First-principles data

Task: estimate the PBEsol result for a neutral vacancy on the Hf sublattice (V(Hf)) in hafnium titanium nitride HfTiN2 (No. 123) (32-atom simulation cell).
Answer: density of states within about 0.4 eV of the Fermi energy 0.368 states/eV per atom

Q: What does PET-MAD-S 1.6 (machine-learned potential) give for the (11-20) facet of magnesium antimonide Mg2Sb3 (No. 164) (9.6 Å thick film)?
A: The surface energy per unit area is 0.35 J/m².

Task: estimate the LDA result for the (010) surface of monoclinic ZrO2 (P21/c) (5.2 Å film).
Answer: valence band maximum below the vacuum level 3.97 eV

In the lab, SiO2 (phase not stated) shows an electron affinity of 0.9 eV.
Q: What does PBEsol give for the (110) facet of orthorhombic tridymite (SiO2) (No. 20) (4.4 Å thick film)?
A: The EA is 2.82 eV.

Task: estimate the LDA result for neutral antisite Al on the Cu sublattice (Al(Cu)) in intermetallic Ti2CuAl (No. 47) (32-atom simulation cell).
Answer: density of states within about 0.4 eV of the Fermi energy 0.919 states/eV per atom

Task: estimate the PBE result for a P-for-Ge substitution (P(Ge)) in Si2CGe (No. 115) (1/8 substitution).
Answer: unit-cell edge length a 3.473 angstrom, c-axis length 5.074 angstrom, average distance from the dopant site to its 4 nearest neighbors 2.281 angstrom and relative change in volume per atom -0.809 %

Task: estimate the LDA result for Ba substituting for K in RbKCl2 (P4/mmm) (1 in 8).
Answer: unit-cell edge length a 4.427 angstrom, c-axis length 6.260 angstrom, average distance from the dopant site to its 6 nearest neighbors 3.094 angstrom and relative change in volume per atom 0.505 %

Q: What does PBEsol give for neutral interstitial H (H(i)) in tungsten boride WB4 (No. 71) (40-atom simulation cell)?
A: The density of states within about 0.4 eV of the Fermi energy is 0.107 states/eV per atom.

Task: estimate the r²SCAN result for the (110) surface of zinc-blende SnC (F-43m) (5.3 Å film, hydrogen-capped).
Answer: valence band maximum below the vacuum level 4.83 eV

Q: What does PBE give for the (010) facet of scandium niobium silicide ScNbSi2 (No. 26) (5.2 Å thick film)?
A: The mean nearest-neighbour (NN) spacing is 2.534 angstrom, the distance between the top and bottom atomic planes of the slab is 4.302 angstrom and the shortest nearest-neighbor distance is 2.402 angstrom.

Task: estimate the PBEsol result for In substituting for Zn in ZnGa2O4 (I41/amd) (1 in 4).
Answer: unit-cell edge length a 5.979 angstrom, c-axis length 8.455 angstrom, average distance from the dopant site to its 4 nearest neighbors 2.083 angstrom and relative change in volume per atom 3.782 %

Task: estimate the MACE-MPA-0 (machine-learned potential) result for Ge2Sb2Se3S2 (No. 8).
Answer: average volume per atom 27.1 Å3/atom

Task: estimate the vdW-DF2 result for a neutral vacancy on the Ga sublattice (V(Ga)) (next to 4 P) in Ga5P2As3 (No. 119) (30-atom simulation cell).
Answer: total magnetization of the cell 0.998 Bohr magnetons and largest atomic spin magnetic moment 0.176 Bohr magnetons

Task: estimate the HSE06@PBE result for the (100) facet of rubidium oxide RbO (No. 71) (4.2 Å thick film).
Answer: valence band maximum below the vacuum level 3.19 eV

In the lab, TaC (Fm-3m) shows a work function of 4.38 eV.
Task: estimate the PBEsol result for the (11-20) facet of tantalum carbide TaC (No. 186) (6.9 Å thick film).
Answer: work function 4.06 eV

Task: estimate the r²SCAN result for intermetallic Ti3Cu2Al(010) (No. 59) (12.5 Å thick film).
Answer: work function 3.65 eV